Computed values

crystal, space group, method, result, measured
Fe2P-type Pt2Ge, P-62m, BLYP, unit cell dimension a 6.966 Å; c lattice constant 3.673 Å, "a = 6.683, c = 3.527 Å (Fe2P type)"
Ga2GeS6Sn, Fdd2, rev-vdW-DF2, unit cell dimension a 7.230 Å; cell parameter along the b axis 45.236 Å; c lattice constant 11.658 Å, "a = 7.229, b = 45.366, c = 11.607 Å (298 K, diffraction, on the paper's own axes)"
B2 ScPt, Pm-3m, r2SCAN+D3, unit cell dimension a 3.266 Å, a = 3.268 Å
tetragonal sodium thiophosphate, P-421c, SCAN, unit cell dimension a 6.884 Å; c lattice constant 7.068 Å, "a = 6.954, c = 7.088 Å (298 K, powder XRD)"
holmium nitride, Fm-3m, r2SCAN+rVV10, unit cell dimension a 4.837 Å, a = 4.87 Å (diffraction)
mullite-type AlBO4Pb, -, MS2, unit cell dimension a 6.979 Å; cell parameter along the b axis 5.742 Å; c lattice constant 8.012 Å, "a = 6.921, b = 5.713, c = 8.021 Å (diffraction, on the paper's own axes)"
filled skutterudite Fe4P12Pr, -, BLYP, unit cell dimension a 7.992 Å, a = 7.815 Å (filled skutterudite)
langbeinite thallium cadmium sulfate, -, optB88-vdW, unit cell dimension a 10.382 Å, a = 10.385 Å (langbeinite)
Li2SiO3, Cmc21, PBE0, unit cell dimension a 9.362 Å; cell parameter along the b axis 5.375 Å; c lattice constant 4.673 Å, "a = 9.36, b = 5.395, c = 4.675 Å (diffraction, on the paper's own axes)"
tetragonal strontium carbide, -, DFT-r2SCAN, unit cell dimension a 4.100 Å, "a = 4.11, c = 6.68 Å (tetragonal)"
Ge3NiY, Cmmm, rVV10, unit cell dimension a 4.159 Å; cell parameter along the b axis 21.852 Å; c lattice constant 4.136 Å, "a = 4.06, b = 21.529, c = 4.063 Å (SmNiGe3-type orthorhombic, powder XRD, on the paper's own axes)"
Nowotny–Juza CdLiP, -, DFT (LDA), unit cell dimension a 5.963 Å, a = 6.089 Å (powder X-ray diffraction)
"magnetite (iron(II,III) oxide)", -, DFT-r2SCAN, unit cell dimension a 8.350 Å, "a = 8.396 Å (spinel, powder, crystallite size 95 nm, X-ray diffraction)"
1T-zirconium disulfide, P-3m1, SCAN, unit cell dimension a 3.692 Å; c lattice constant 6.086 Å, "a = 3.661, c = 5.825 Å (CdI2 type)"
Ag3Ba4Ge20, Pm-3n, rVV10, unit cell dimension a 11.095 Å, "a = 10.847 Å (clathrate type I, 298 K)"
chalcopyrite AgInS2, I-42d, B3LYP, unit cell dimension a 6.029 Å; c lattice constant 11.501 Å, "a = 5.828, c = 11.19 Å (chalcopyrite, 298 K, low-temperature form)"
lillianite Bi2Pb3S6, -, HSEsol, unit cell dimension a 4.058 Å; cell parameter along the b axis 13.316 Å; c lattice constant 20.535 Å, "a = 4.09, b = 13.58, c = 20.51 Å (diffraction, on the paper's own axes)"
monoclinic silver orthovanadate, -, DFT-r2SCAN, unit cell dimension a 10.086 Å; c lattice constant 10.208 Å; angle β between lattice vectors a and c 115.71 degrees, "a = 10.176, b = 4.978, c = 10.214 Å (single crystal, 100 K, single-crystal X-ray diffraction, on the paper's own axes)"
palladium ditelluride, P-3m1, r2SCANh, unit cell dimension a 4.055 Å; c lattice constant 5.257 Å, "a = 4.04, c = 5.11 Å (hexagonal)"
chalcocyanite (copper sulfate), -, DFT-r2SCAN, unit cell dimension a 8.379 Å; cell parameter along the b axis 6.665 Å; c lattice constant 4.879 Å, "a = 8.39, b = 6.69, c = 4.83 Å (diffraction, on the paper's own axes)"
K2NiF4-type distrontium ruthenate, -, optB86b-vdW, unit cell dimension a 3.853 Å; c lattice constant 12.788 Å, "a = 3.87, c = 12.74 Å (K2NiF4 type)"
B3Cd4LuO10, Cm, revPBE, unit cell dimension a 8.080 Å; cell parameter along the b axis 16.065 Å; c lattice constant 3.525 Å; angle β between lattice vectors a and c 100.32 degrees, -
In3Pd2, P-3m1, rVV10, unit cell dimension a 4.640 Å; c lattice constant 5.681 Å, "a = 4.535, c = 5.512 Å (D5_13)"
Ge3Mo5, P63/mcm, vdW-DF3-opt2, unit cell dimension a 7.414 Å; c lattice constant 5.115 Å, -